Calculated properties

1. Ag2Hg2GeO5 in C2: r2SCAN+rVV10 mean atomic volume 15 Å³/atom
2. Mg3SbP in P21/m: r2SCAN+rVV10 mean atomic volume 23 Å³/atom
3. LaRuSiO5 in P21, spin polarisation off: DFT (r2SCAN) mean atomic volume 12 Å³/atom
4. Mn-Zn-Al compound Mn2ZnAl3 in Pmma: DFT (r2SCAN) mean atomic volume 14 Å³/atom
5. tin germanide Sn2Ge in C2/m: DFT (r2SCAN) mean atomic volume 31 Å³/atom
6. cesium palladium oxide Cs3PdO2 in P42/mnm: DFT (r2SCAN) mean atomic volume 29 Å³/atom
7. niobium ruthenium sulfide NbRuS4 in C2/c: r2SCAN+rVV10 mean atomic volume 19 Å³/atom
8. lead pyrotantalate in Ima2: DFT (r2SCAN) mean atomic volume 14 Å³/atom
9. scandium chromium arsenide ScCr2As2 in P4/nmm: r2SCAN+rVV10 mean atomic volume 17 Å³/atom
10. scandium oxide bromide in R-3m: r2SCAN+D4 mean atomic volume 18 Å³/atom [experimental value: ScOBr (Pmmn): volume = 20.36 Å³/atom (293 K, diffraction)]
11. Hf2PNSe in Pnma: r2SCAN+rVV10 mean atomic volume 18 Å³/atom
12. La-Mg-Co compound LaMgCo2 in Pmma: DFT (PBEsol) mean atomic volume 19 Å³/atom
13. Sc2SnO5 in Pnma, no spin: r2SCAN+U mean atomic volume 13 Å³/atom
14. iron monoxide in Ama2: r2SCAN+U mean atomic volume 12 Å³/atom [experimental value: FeO (R-3m): volume = 10.05 Å³/atom (10 K, diffraction)]
15. iron palladium antimonide Fe3Pd2Sb10 in P21212: r2SCAN+rVV10 mean atomic volume 21 Å³/atom
16. bismuth iridium selenide Bi2IrSe5 in C2/m: r2SCAN+rVV10 mean atomic volume 26 Å³/atom
17. BiHg3TeS3Br in P63mc: r2SCAN+rVV10 mean atomic volume 28 Å³/atom
18. sodium barium aluminum oxide NaBaAlO3 in C2/c: DFT (r2SCAN) mean atomic volume 13 Å³/atom
19. yttrium iron cobalt germanide Y2Fe3CoGe4 in P-4m2: DFT (r2SCAN) mean atomic volume 17 Å³/atom
20. YHfGe2N5 in P21/m: DFT (r2SCAN) mean atomic volume 13 Å³/atom
21. Mn-Fe-Co-Al compound MnFeCo2Al4 in Imm2: DFT (r2SCAN) mean atomic volume 12 Å³/atom
22. bismuth technetium oxide Bi6TcO12 in P-1: DFT (r2SCAN) mean atomic volume 15 Å³/atom
23. CaNiScO4 in Pc: r2SCAN+U mean atomic volume 11 Å³/atom
24. Ba2CuSb in Fm-3m: r2SCAN+rVV10 mean atomic volume 34 Å³/atom